Rb2HCl [P4/mmm, no. 123] was studied in PBEsol, where its bulk modulus B0 equals 15 GPa.

Within B3PW91, K2HfHF5 [Amm2, no. 38] (at 4 GPa) is found to have a calculated Eg^dir of 7.300 eV and a median photon energy hν for optical transitions of 14.30 eV.

Within r2SCAN, CsSe3 [P-1] (+2.4% uniaxial strain along [001]) (remark: doubtful) is found to have a hole eff. mass (directional harmonic avg.) of 2.702 mₑ.

Experiment gives ZrNi2Si2 (I4/mmm) a = 3.75, c = 9.68 Å (diffraction). Within PBEsol, ZrNi2Si2 [I4/mmm] is found to have a unit-cell parameter a of 3.733 angstrom, a cell parameter along the c axis of 9.631 angstrom, a crystal density of 6.552 g/cm³ and a mean NN distance of 2.374 angstrom.

MnFeGe [Pmmn, no. 59] (at 4 GPa) was studied in r2SCAN, where its magnetic moment equals 1.80 μB/atom.

Zr2AuIn3 [R-3m] was studied in SOGGA11, where its volume equals 22.2 Å3/atom.

Ti4SnSiN2 [P-6m2] was studied in PBEsol, where its volume equals 13.0 Å3/atom.

Mn2Co3Ga [Cmmm, no. 65] was studied in PET-OMat-S (machine-learned potential), where its shear modulus (VRH average) equals 89.40 GPa, its isotropic Young's modulus in the Voigt–Reuss–Hill (VRH) scheme equals 233.2 GPa, its Poisson's ratio (Voigt–Reuss–Hill average) equals 0.304, its polycrystalline longitudinal sound velocity equals 6.111 km/s, its transverse sound velocity vt of the polycrystalline aggregate equals 3.241 km/s and its Debye temperature derived from elastic moduli equals 476.5 K.

Within Stillinger-Weber (force field), Hg3ZnS2Se2 [Cmm2, no. 35] is found to have a volume of 25.2 Å3/atom.

Ta2Mo9 [C2/m, no. 12] was studied in EAM (force field) (remark: without LO-TO splitting), where its highest phonon wavenumber at q = 0 (without LO–TO splitting) equals 258 cm⁻¹.

Experiment gives UPS (P4/nmm) a = 3.813, c = 7.981 Å (ZrSiS type). UPS [P4/nmm, no. 129] was studied in PBEsol, where its unit-cell parameter a equals 3.713 angstrom, its cell parameter along the c axis equals 7.767 angstrom, its crystal density equals 9.336 g/cm³ and its mean NN distance equals 2.673 angstrom.

Ni2W2Si3Ge [P4mm, no. 99] was studied in HSE06, where its calculated Eg equals 0.00 eV.

Au8Mg3 [C2/m, no. 12] was studied in PBEsol, where its lowest optical phonon frequency at Γ (imaginary shown as negative) equals 45.18 cm⁻¹.

CaMnPH [P63mc] (on the lattice of CaZnPH) was studied in MS-B86bl, where its calculated Eg equals 0.00 eV.

Within rev-vdW-DF2, C2H6N4Se2 [P21/c, no. 14] (at 4.5 GPa) (remark: doubtful: it relaxed to a cell whose proportions differ from the given one's by over 8%) is found to have a calculated Eg of 0.79 eV.

Within r2SCAN, La4Bi3Te [P2/c, no. 13] is found to have a shortest center-to-vertex distance in the Bi coordination polyhedron of 3.283 angstrom and a largest Bi–ligand distance in the first coordination shell of 3.318 angstrom.